DFT results

Lu3O4Br in P4/mmm, tetragonal (on the lattice of La3O4Br) was studied in HSE06, where its calculated band gap equals 3.25 eV.

When AgAlO2 (R-3m) is measured, the band gap is 3.2 eV (3-layer polytype, powder, diffuse reflectance). delafossite AgAlO2 in R-3m, rhombohedral was studied in SOGGA11-X, where its calculated band gap equals 4.94 eV.

AlSCl in P3m1, trigonal (+1.5% uniaxial strain along [1-100]) was studied in revPBE0, where its calculated band gap equals 5.66 eV.

Within HSE06, PbHg3ZnTe5 in R3m (on the lattice of CdHg3ZnTe5) is found to have a calculated band gap of 0.69 eV.

LaLuY2O6 in Pm, monoclinic (-0.5% uniaxial strain along [100]) was studied in PBEsol, where its calculated band gap equals 3.94 eV.

ordered SnSe0.25Te0.75 in R-3m, rhombohedral was studied in HSE06, where its calculated band gap equals 0.00 eV.

Within HSE06, Y2BiSbS6 in Pm, monoclinic is found to have a calculated band gap of 1.42 eV.

In the lab, Li2CdSnSe4 (Pna21) shows a band gap of 2.2 eV (powder, diffuse reflectance). Li2CdSnSe4 in I-42m, tetragonal was studied in HISS, where its calculated band gap equals 2.66 eV.

SrLiSb in P-6m2, hexagonal (on the lattice of SrLiBi) was studied in HISS+SOC, where its calculated band gap equals 0.79 eV.

ordered Mg0.25Cd0.75S in P3m1, trigonal was studied in HISS, where its calculated band gap equals 3.05 eV.

ordered Mg0.25Cd0.75Te in P-43m, cubic was studied in LDA, where its calculated band gap equals 0.84 eV.

CsRb2MgCl5 in Immm, orthorhombic was studied in PBE0, where its calculated band gap equals 6.73 eV.

In5GaNP4As in R3, rhombohedral was studied in HSE06, where its calculated band gap equals 0.79 eV.

Within r2SCAN, BaPtTe in I41md, tetragonal (remark: doubtful: so small a gap may close between the k-points) is found to have a calculated band gap of 0.04 eV.

When unstrained PbSe (Fm-3m) is measured, the band gap is 0.27 eV (powder, diffuse reflectance). clausthalite (PbSe) (+3.6% shear strain between [001] and [110]) was studied in LDA (remark: doubtful: the gap is so narrow that the bands may be crossed or inverted), where its calculated band gap equals 0.04 eV.

Within GLLB-SC, GaAl3PAs3 in Amm2, orthorhombic is found to have a calculated band gap of 2.06 eV.

Au3NbSe2Te2 in Cmm2 (on the lattice of Ag3NbSe2Te2) was studied in HSE06, where its calculated band gap equals 1.20 eV.

WAl5 in P6322 was studied in HSE06, where its calculated band gap equals 0.00 eV.

MoTa4NbC6 in P3m1, trigonal was studied in HSE12s, where its calculated band gap equals 0.00 eV.

LaLu2Zn in P4mm (on the lattice of LaSc2Zn) was studied in HSE06, where its calculated band gap equals 0.00 eV.

Ba3HfSnPbO9 in P3m1 (on the lattice of Ba3HfTiSnO9) was studied in PBE0+SOC, where its calculated band gap equals 4.54 eV.

Zn2Ge2P3Sb in C2 (-3.6% uniaxial strain along [010]) was studied in GLLB-SC, where its calculated band gap equals 1.07 eV.

Within optB88-vdW, Sr4ZnCdBi4 in Cm, monoclinic (remark: doubtful: the gap is so narrow that the bands may be crossed or inverted) is found to have a calculated band gap of 0.11 eV.

InAl4BP6 in P3m1 (on the lattice of InAl4BAs6) was studied in HSE06, where its calculated band gap equals 0.87 eV.

ZnBiI in Cmcm, orthorhombic (+1.6% uniaxial strain along [001]) was studied in rVV10, where its calculated band gap equals 0.00 eV.

Within HSE06, SnZn3Se3Te in R3m, rhombohedral (remark: doubtful) is found to have a calculated band gap of 0.26 eV.

Within evGW0@PBEsol, Tl2CaGeS4 in I-42m is found to have a calculated band gap of 1.98 eV.

MgAg2TiS4 in I-4, tetragonal was studied in HSE06, where its calculated band gap equals 2.38 eV.

In experiments on unstrained PbSe0.5Te0.5 (alloy, Fm-3m), the band gap is 0.3 eV (300 K, optical gap). Pb2SeTe in R-3m (-1.5% biaxial strain in the (0001) plane) was studied in r2SCAN, where its calculated band gap equals 0.62 eV.

When unstrained Cu2ZnGeSe4 (tetragonal) is measured, the band gap is 1.63 eV. Within HSE06, stannite-type Cu2ZnGeSe4 (-1% biaxial strain in the (001) plane) is found to have a calculated band gap of 0.91 eV.

Within DD-RSH-CAM, In2GaP3 in P3m1, trigonal (-1.5% biaxial strain in the (0001) plane) is found to have a calculated band gap of 1.37 eV.

Within HSE06, Mg2TiO4 in C2/m, monoclinic (on the lattice of Mg2HfO4) is found to have a calculated band gap of 4.14 eV.